- (SCl2)(POCl3) (space group P1): r2SCAN+D4 atomic volume 25.8 Å³ per atom
- chalcopyrite CdGeAs2 (space group I-42d): r2SCAN density 5.50 g/cc, formation energy ΔEcp relative to the most competing phases -21 meV/atom, cohesion energy 2.82 eV atom⁻¹ [lab value: density = 5.6 g/cm³ (chalcopyrite, pycnometric)]
- Ti3NbSb4 (space group P-3m1): r2SCAN density 6.79 g/cc, formation energy ΔEcp relative to the most competing phases 71 meV/atom, cohesion energy 4.28 eV atom⁻¹, DOS at EF 0.92 per eV per atom
- BaPbTe2 (space group R-3m): HSE06 theoretical band gap 2.23 eV
- Y4MgNi2Bi (space group I4/mcm): r2SCAN atomic volume 24.5 Å³ per atom
- Gd2 Ge2 In1 (space group #127): PBE compression modulus 62 GPa
- Co2 Cs2 O7 Sr2 (space group #162): r2SCAN+U max. atomic moment 2.96 Bohr magnetons, magnetisation μ0M 0.00 T, E(lowest non-FM order) − E(FM) -159 meV per magnetic atom
- B2 H7 K1 (space group #61): r2SCAN density 1.04 g/cc, formation energy ΔEcp relative to the most competing phases 41 meV/atom, cohesion energy 3.24 eV atom⁻¹
- Mo1 Nb1 Ti1 V1 (space group #216): PBE atomic volume 16.1 Å³ per atom
- As2 Mg4 Mn2 Te3 (space group #119): r2SCAN density 3.98 g/cc, cohesion energy 3.16 eV atom⁻¹
- Au1 Eu1 Ge1 (space group #194): r2SCAN atomic volume 23.7 Å³ per atom [lab value: Au1 Eu1 Ge1 (Imm2): volume = 22.27 Å³/atom (diffraction)]
- Cu1 S1 (space group #205): PBE net magnetic moment μ 0.00 Bohr magnetons per atom
- C7 Fe4 Si2 Ta7 (space group #139): r2SCAN atomic volume 11.3 Å³ per atom
- KEuSiS4 (space group P21): PBE density 3.10 g/cc, formation energy ΔEcp relative to the most competing phases -13 meV/atom, cohesion energy 4.10 eV atom⁻¹, DOS at EF 0.71 per eV per atom [lab value: KEuSiS4 (monoclinic): density = 3.345 g/cm³ (170 K, calculated from X-ray cell, X-ray diffraction)]
- CsAu3Se2 (space group P-3m1): r2SCAN+rVV10 density 8.33 g/cc, formation energy ΔEcp relative to the most competing phases -1 meV/atom, cohesion energy 3.41 eV atom⁻¹
- Gd2 Mg1 Na2 S5 (space group #63): PBE atomic volume 24.4 Å³ per atom
- Na1 O3 P1 (space group #19): HSE06 atomic volume 13.7 Å³ per atom [lab value: Na1 O3 P1 (P21/c): volume = 13.00 Å³/atom (diffraction)]
- B1 Mg2 Ni1 O5 (space group #55): r2SCAN+U E(lowest non-FM order) − E(FM) -8 meV per magnetic atom
- layered LiVO2: HSE06 theoretical smallest valence-to-conduction band separation at the same k-point 2.99 eV
- corundum-type Co2O3, element: Co: PBEsol+U+V mean linear-response U 8.66 eV, metal–ligand Hubbard ⟨V⟩ (LR) 1.21 eV, d character of the VBM (PBEsol+U+V) 10 %
- B1 Be2 F2 K1 O3 (space group #155): r2SCAN ε_elec from r2SCAN 2.15
- Er2 Pt1 Rh1 (space group #123): PBE atomic volume 20.2 Å³ per atom
- Mg2 Mo1 O8 W1 (space group #5), NM calculation: r2SCAN theoretical smallest valence-to-conduction band separation at the same k-point 3.74 eV
- Bi1 Gd1 Te1 (space group #129): r2SCAN compression modulus 60 GPa